Computed values

When YPtSi3 (I4mm) is calculated with PBEsol, the net magnetic moment μ is 0.00 μ_B/atom.
When monoclinic Na2SnO3 (sodium stannate) (C2/m, monoclinic) is calculated with r2SCAN, the volume per atom is 12.0 Å^3/atom.
We ran r2SCAN on orthorhombic BaTb2ZnO5 (Pnma, orthorhombic) and found that its formation energy per atom is -3.17 eV per atom.
When cubic scandium dodecaboride is calculated with r2SCAN, the spin polarization of the current (negative for minority spin) is 0.0 %, the lowest plasma frequency ω_p along any direction is 5.20 eV, the highest Drude plasma frequency along any direction is 5.20 eV, the ρ_0λ is 18.2 10⁻¹⁶ Ω m², the resistivity times electron mean free path along the axis where the product is smallest is 18.2 10⁻¹⁶ Ω m² and the ρ_0λ along the worst transport axis is 18.2 10⁻¹⁶ Ω m².
When PbLaAlS4 (P21) is calculated with an optimally tuned hybrid (PBE-based), the tuned short-range Hartree–Fock exchange fraction is 29.4 % and the quadratic spread of the Wannier function used to tune the functional is 2.24 Å².
When trigonal Cs2PbF6 (P-3m1, trigonal) is calculated with HSE06, the formation energy per atom is -2.50 eV per atom.
In experiments on Rb2PtS2 (Immm), the volume is 26.33 Å³/atom (diffraction). When orthorhombic Rb2PtS2 (Immm, orthorhombic) is calculated with r2SCAN+rVV10, the volume per atom is 25.8 Å^3/atom.
Measurements on SnS2 (P-3m1) find a cohesive energy of 3.49 eV per atom (heats of formation). Measurements on SnS2 (hexagonal, P-3m1) find a density of 4.51 g/cm³. We ran r2SCAN+rVV10 on SnS2 (I-42d) and found that its volumetric mass density is 3.74 g/cc, its energy relative to the most stable decomposition products is 108 meV atom⁻¹ and its energy of cohesion is 3.62 eV per atom.